SCAN gives intermetallic Co3Fe (Pm-3m) a magnetic moment of 2.03 μB/atom.
SevenNet-0 (machine-learned potential) predicts that CdSnSeTe (Ima2) has a lowest q = 0 optical phonon frequency ν_opt (minus sign if imaginary) of -32.29 cm-1.
HSE03 predicts that Y2O2Se (yttrium oxyselenide) (P-3m1) (lattice parameters set to La2O2Se values) has a computed electronic band gap of 2.55 eV.
In the lab, BaTiO3 (P4mm) shows a smallest direct gap of 3.05 eV (298 K, optical absorption). GLLB-SC gives rhombohedral BaTiO3 (R3m) a computed minimum direct band gap of 4.616 eV.
PBE+U predicts that the mercury nickel fluoride Hg2NiF6 (P4_2/mnm) has a largest atomic spin magnetic moment of 1.840 μB.
PBE gives the gold lead antimonide Au2PbSb2 (Cmcm) a formation energy from the elements of 0.15 eV/atom.
PBE predicts that an ultrathin sheet of WS2 (tungsten(IV) sulfide) (in-plane uniaxial ε = +2%, ⊥ shortest lattice translation) has a CBM depth below vacuum of 4.04 eV.
PBE predicts that CsRbZrCl6 (F-43m) (remark: without LO-TO splitting) has a maximum zone-center phonon frequency (no LO-TO splitting) of 310 cm-1.
MEAM (force field) predicts that intermetallic MnCoNi6 (C2/m) has a Hill-averaged shear modulus G_H of 81.41 GPa, a VRH Young's modulus of 213.5 GPa, a ν_VRH of 0.311, an isotropic aggregate V_P of 5.849 km/s, a transverse acoustic velocity v_T in polycrystalline form of 3.063 km/s and an elastic Debye temperature θ_D of 456.6 K.
PET-OMat-S (machine-learned potential) predicts that intermetallic ScNi3 (Pm-3m) (lattice parameters set to ScPt3 values) has an incompressibility of 34 GPa.
r²SCAN predicts that CoCr2O4 (cobalt(II) chromite) (F-43m) (under biaxial strain of -2.25% in the (111) plane, other dimensions fixed) has a mean nearest-neighbor separation of 1.938 Å, a smallest first-neighbour distance of cobalt of 1.924 Å and a longest Co bond length in the first coordination shell of 1.934 Å.
When CrSi2 (P6422) is measured, the smallest direct gap is 0.67 eV (optical absorption). GW (G₀W₀@PBE) predicts that CrSi2 (chromium disilicide) (P6_422) has a computed minimum direct band gap of 0.640 eV.
PBE gives Na6MnCl8 (Fm-3m) a largest atomic spin magnetic moment of 4.354 μB.
r²SCAN predicts that intermetallic Mn2AuPdNi4 (Pmmm) has a mean density of states in a window of roughly ±0.2 eV centred on E_F of 0.521 states/eV per atom, a spin polarization around the Fermi energy of -47.28 % and a largest atomic spin magnetic moment of 3.812 μB.
LDA gives In4PAs2Sb (Pmm2) (remark: doubtful: it includes the strain energy of another functional's geometry) a formation energy from the elements of -0.16 eV/atom.
GW (G₀W₀@PBE) predicts that Bi2O2Se (bismuth oxyselenide) (I4/mmm) has a computed minimum direct band gap of 2.071 eV.
PBE gives GeMo3C3Sn (P3m1) a crystal density of 6.781 g cm⁻³, a mean nearest-neighbor separation of 2.096 Å, an a of 3.492 Å, a lattice parameter c of 11.95 Å and a first-shell ⟨d⟩ at the Mo site of 2.036 Å.
PBEsol gives CoPdGe (P4/nmm) a mean density of states in a window of roughly ±0.2 eV centred on E_F of 0.975 states/eV per atom, a spin polarization around the Fermi energy of -56.56 % and a largest atomic spin magnetic moment of 0.493 μB.
PBE gives the rhenium nickel phosphide ReNiP (P-62m) (lattice parameters set to MnNiP values) a mean density of states in a window of roughly ±0.2 eV centred on E_F of 0.420 states/eV per atom.
PBEsol predicts that Li8PbO6 (octalithium plumbate) (R-3) (+0.8% [0001] uniaxial strain) (remark: doubtful) has a harmonic mean of the directional hole effective masses of 1.516 mₑ.
HSE06@PBE predicts that α-caustic soda (Cmcm) has a computed electronic band gap of 4.58 eV.
PBE gives intermetallic CaPd (Pm-3m) (lattice parameters set to CaHg values) (remark: doubtful) a Fermi-surface average of v_F of 6.603 10⁵ m/s.
PBEsol gives Ca2In3As3 (P4mm) (+0.5% uniaxial strain along [110]) an avg. transverse strain ε_T of -0.153 %.
PBEsol gives RhCo3Pt (R3m) (+1.6% biaxial strain in the (0001) plane, other dimensions held) a mean nearest-neighbor separation of 2.506 Å, a smallest first-neighbour distance of cobalt of 2.436 Å and a longest Co bond length in the first coordination shell of 2.654 Å.
PBE predicts that intermetallic Co5Cu3 (P-6m2) (lattice parameters set to Co5Pd3 values) has a mean density of states in a window of roughly ±0.2 eV centred on E_F of 0.900 states/eV per atom, a spin polarization around the Fermi energy of -63.11 % and a largest atomic spin magnetic moment of 1.752 μB.
PBE gives intermetallic Nb3Mn8Al (P3m1) (-1% (0001) biaxial strain) a mean atomic volume of 12.7 Å³/atom.
PET-OMAD-S (machine-learned potential) gives NaCl-type rubidium hydride an isotropic aggregate V_P of 3.155 km/s, a transverse acoustic velocity v_T in polycrystalline form of 1.815 km/s and an elastic Debye temperature θ_D of 202.2 K.
revPBE predicts that the barium manganese chromium oxide Ba2MnCrO6 (P4/mmm) (remark: doubtful: it includes the strain energy of another functional's geometry) has a formation energy from the elements of -2.28 eV/atom.
MACE-MPA-0 (machine-learned potential) gives Hf2NbO6 (P-3m1) an elastic tensor component C44 of 166.7 GPa, a ν_VRH of 0.334, an isotropic aggregate V_P of 6.603 km/s, a transverse acoustic velocity v_T in polycrystalline form of 3.293 km/s and an elastic Debye temperature θ_D of 497.7 K.
As measured, unstrained TiO2 (anatase, I41/amd) has a hole mass of 0.8 m_e (298 K). PBE gives brookite titanium(IV) oxide (Pbca) (-3% [001] uniaxial strain) a harmonic mean of the directional hole effective masses of 1.556 mₑ, a strain energy of 6.427 meV per atom and a σ (uniaxial, tension positive) of -6.054 GPa.
PBE gives the molybdenum antimonide MoSb (Pm-3m) a crystal density of 9.857 g cm⁻³, a mean nearest-neighbor separation of 2.877 Å, an a of 3.322 Å and a mean bond length between the Sb site and its 8 nearest neighbours of 2.877 Å.
Experimentally, MgLa2TiO6 (P21/c) has a = 5.564 Å (powder XRD, on the paper's own axes). PBE gives MgLa2TiO6 (P21/c) (at 12 GPa) an a of 5.488 Å, a cell parameter along the b axis of 5.485 Å, a lattice parameter c of 9.483 Å, a crystal density of 6.356 g cm⁻³, a mean nearest-neighbor separation of 2.035 Å and a smallest first-neighbour distance of oxygen of 1.939 Å.